Calculated properties

* double perovskite Ba2YSbO6: a search for surface states (r²SCAN) calculated energy depth to which empty surface states extend into the bandgap 1.87 eV, calculated extent of occupied surface states into the band gap 0.44 eV, calculated total extent of surface states into the band gap 2.30 eV
* YBi3O6 (R-3): HSE06 HSE06 frequency of the strongest IR mode 282 1/cm, integrated molar absorption coefficient of the strongest IR line at the HSE06 level 2312 km/mol per formula unit, ΣI_IR/V (all modes, HSE06) 53.69 km/mol per Å³, fraction of the total IR intensity in the strongest line (HSE06) 25 %, HSE06 maximum zone-center phonon frequency without the non-analytical term correction 639 1/cm
* Cs8Mg4CrO4(SeO4)7·24H2O (P1): r²SCAN density ρ 2.94 g cm⁻³, energy relative to the most stable decomposition products -2 meV/atom, atomisation energy per atom 3.78 eV atom⁻¹
* BaLaCuS3 (Cmcm): r²SCAN B0 50 GPa
* SmNb2N4 (Cmcm): r²SCAN density ρ 7.74 g cm⁻³, energy relative to the most stable decomposition products -79 meV/atom, total DOS at the Fermi energy 0.18 per eV per atom
* FeB-type TiSi (Pnma), He in an interstitial position: r²SCAN binding energy for single-He insertion -3.85 eV, relaxation volume Ω_rel of an interstitial helium atom 7.2 Å^3, change in total cell magnetisation on addition of one helium atom 0.00 Bohr magnetons
* orthorhombic CaGeO3 perovskite, Co in an interstitial position: r²SCAN, against HSE06's band edges deepest defect level measured from the nearest band edge 1.32 eV
* Fe8Co (I4/mmm): r²SCAN elongation of the Wulff polyhedron 1, flatness of the crystal's equilibrium form 1.01, weighted surface energy of the Wulff shape 2.62 J/m², 5 nm particle formation energy 0.177 eV atom⁻¹, sphericity of the equilibrium crystal shape 0.97
* MgCdZn2Te4 (I-4): r²SCAN modulus of rigidity 18 GPa, Young modulus 48 GPa
* In16Te8Se15S (Cm): HSEsol volume 33.9 Å3/atom
* La2W3O12 (C2/c): HSE06 calculated energy band gap 5.38 eV
* CuC4NH3I (P-1): HSE06 calculated Eg^dir 1.94 eV, calculated fundamental gap including spin–orbit effects 1.82 eV [lab value: optical gap = 2.28 eV (powder, diffuse reflectance)]
* CuGeAsS (R3m), temperature: 300, bands: hse06, doping: 20: Boltzmann transport at a constant relaxation time (r²SCAN's bands fitted to HSE06's, with spin-orbit coupling) CRTA Seebeck coefficient α at an n-type carrier density of 10²⁰ cm⁻³ and 300 K -84 μV K⁻¹, transport effective mass of electrons for n = 10²⁰ cm⁻³ at 300 K 0.21 mₑ, complexity factor Nv*K* at an electron doping level of 10²⁰ cm⁻³ and T = 300 K 5.4, (S²σ)_max for electron doping (CRTA, τ = 10 fs, T = 300 K) 9.2 μW/(cm K²), peak thermoelectric power factor (PF) for electrons along the most favorable axis at 300 K with a constant relaxation time of 10 fs 10.0 μW/(cm K²), thermoelectric power factor (PF) anisotropy ratio, best/worst axis, with electron doping optimized for the best axis (T = 300 K) 1.4
* AgIn2AsTe2 (I-4m2), (001) slab: RPBE (remark: relaxed again to a volume 9% larger than its try's) ΔE_H (RPBE) 1.58 eV
* Ag2HgSiSe3S (Pmn2_1), (230) slab: r²SCAN+rVV10 (remark: perhaps lowered by a distortion) surface energy per unit area 0.34 J/m²
* TaSi (Cmcm): r²SCAN E_form -0.43 eV atom⁻¹